Computed values

| formula | space group | system | theory | remark | result | observed |
|---|---|---|---|---|---|---|
| KNa2AgO2 | I4mm | - | GW (G0W0@PBE) | - | calculated electronic band gap 3.51 eV | - |
| KAgBr2 | P-3m1 | at 1 GPa | DFT (PBEsol) | - | atomic volume 27.2 A^3/atom | - |
| NiO | R-3m | -2.4% uniaxial strain along [0001] | rigid-ion Morse (force field) | - | atomic volume 9.1 A^3/atom | unstrained NiO (Fm-3m): volume 9.12 Å³/atom (diffraction) |
| CuBiN2 | I-42d | - | PET-MAD-S 1.6 (machine-learned potential) | - | ΔEf 0.83 eV atom⁻¹ | - |
| MgZn3O4 | P3m1 | +0.5% biaxial strain in the (0001) plane | PET-MAD-S 1.6 (machine-learned potential) | - | strain energy per atom 0.398 meV/atom; ⟨σ∥⟩ (tension positive) 1.074 GPa | - |
| Ba3SnO4 | - | isolated sheet, +2% uniaxial strain along a shortest lattice vector, other dimensions held | HSE06@PBE | doubtful | electron affinity 2.89 eV | - |
| rutile TiO2 | P42/mnm | +2.4% biaxial strain in the (001) plane | HSE03 | - | calculated electronic band gap 3.07 eV | unstrained TiO2 (rutile, P42/mnm): band gap 3.0 eV (bulk) |
| ordered Hg0.25Zn0.75S | P3m1 | +0.75% biaxial strain in the (0001) plane | HSE06@PBE | - | calculated lowest direct band-gap energy E_dir 1.738 eV | - |
| ordered Zr0.75Hf0.25O2 | P4/mmm | at 6 GPa | PBE+rVV10L | doubtful | hole effective mass (harmonic mean over directions) 0.710 m_e | - |
| 3C-SiC | F-43m | - | r2SCAN meta-GGA | without LO-TO splitting | highest optical phonon frequency at Γ 798 cm-1 | highest zone-centre phonon 797.5 cm⁻¹ (3C (zinc blende), 292 K, FTIR reflectance) |
| CuI | P4/nmm | +1% uniaxial strain along [110] | r²SCAN+rVV10 | - | lowest zone-centre optic mode frequency (negative when imaginary) -27.91 cm-1 | - |
| Ti5CN4 | Immm | -1.6% uniaxial strain along [001] | DFT (PBE) | - | cell length a 3.031 angstrom; unit-cell edge length b 4.271 angstrom; c 14.86 angstrom; ρ_calc 5.308 g/cc; ⟨dNN⟩ 2.115 angstrom; shortest N–neighbor distance in the first coordination shell 2.113 angstrom | - |
| Ga2AlBN4 | Pm | - | HSE06@PBE | - | calculated electronic band gap 4.03 eV | - |
| RhCu | Cmmm | at 12 GPa | PET-MAD-S 1.6 (machine-learned potential) | - | atomic volume 12.2 A^3/atom | - |
| GaP | R-3m | - | HSE06@PBE | - | calculated electronic band gap 1.43 eV | GaP (phase not stated): band gap 2.26 eV (indirect, approximate) |
| zinc-blende AlP | - | +0.8% biaxial strain in the (111) plane | GW (G0W0@PBE) | - | calculated electronic band gap 2.31 eV | unstrained AlP (F-43m): band gap 2.45 eV (300 K, indirect absorption edge) |
| CdI2-type HfSe2 | - | - | rev-vdW-DF2 | without LO-TO splitting | highest optical phonon frequency at Γ 215 cm-1 | - |
| Ti3Bi | P63/mmc | - | DFT (PBEsol) | - | atomic volume 18.0 A^3/atom | - |
| ordered W0.25Mo0.75Se0.25Te1.75 | - | isolated sheet, +1% biaxial strain in its plane | DFT (PBEsol) | - | near-Fermi-level density of states (DOS, window half-width ≈ 0.2 eV) 0.290 states/eV per atom; strain energy per atom 2.020 meV/atom; avg. in-plane σ2D (tension > 0) 2.120 N/m | - |
| Ba2ZnH6 | I4/mmm | - | HSE06 hybrid DFT | - | calculated lowest direct band-gap energy E_dir 3.554 eV | - |
| Zr3Ni3Sb4 | I-43d | at 7.5 GPa | PET-OMAD-S (machine-learned potential) | - | atomic volume 17.4 A^3/atom | Zr3Ni3Sb4 (I-43d) at ambient pressure: volume 18.60 Å³/atom (295 K, diffraction) |
| Hf4CN2 | Cmme | - | DFT (PBE) | doubtful: it includes the strain energy of another functional's geometry | total energy with respect to the I-4m2-ordered phase 0.560 meV/atom | - |
| cubic SrVO3 | Pm-3m | +1% biaxial strain in the (111) plane | WC | - | net spin moment 0.00 μ_B/atom | - |
| Pt5NiGe2Si | Pm | - | DFT (PBE) | - | ΔEf -0.45 eV atom⁻¹ | - |
| calcite-type CrBO3 | - | - | MACE-MPA-0 (machine-learned potential) | - | atomic volume 9.0 A^3/atom | volume 8.59 Å³/atom (diffraction) |
| W5Mo2 | Fmmm | +3.6% uniaxial strain along [010] | DFT (PBEsol) | - | atomic volume 15.8 A^3/atom | - |
| SnGe4Si | P3m1 | - | DFT (PBE) | doubtful | elastic tensor component C44 36.65 GPa; Voigt-Reuss-Hill Poisson ratio ν_VRH 0.326; theoretical Vickers hardness (Hv, empirical model) 3.398 GPa; longitudinal wave velocity of the polycrystalline aggregate 4.259 km/s; polycrystalline shear wave velocity 2.166 km/s; θD^el 246.4 K | - |
| Ir2PtNiSi4 | Pm | -3% biaxial strain in the (100) plane | AM05 | - | atomic volume 13.3 A^3/atom | - |
| InB3O6 | C2 | on the lattice of BiB3O6 | MACE-MPA-0 (machine-learned potential) | - | lowest zone-centre optic mode frequency (negative when imaginary) 132.3 cm-1 | - |
| AsMn2SbO6 | R3m | -3% biaxial strain in the (0001) plane | PET-OMat-S (machine-learned potential) | - | atomic volume 13.1 A^3/atom | - |
| Ru3Rh | Pm-3m | +1% biaxial strain in the (110) plane | PET-MAD-S 1.6 (machine-learned potential) | - | lowest zone-centre optic mode frequency (negative when imaginary) 109.0 cm-1 | - |
| In2AlNAs2 | P3m1 | - | MACE-MPA-0 (machine-learned potential) | - | elastic tensor component C44 21.78 GPa | - |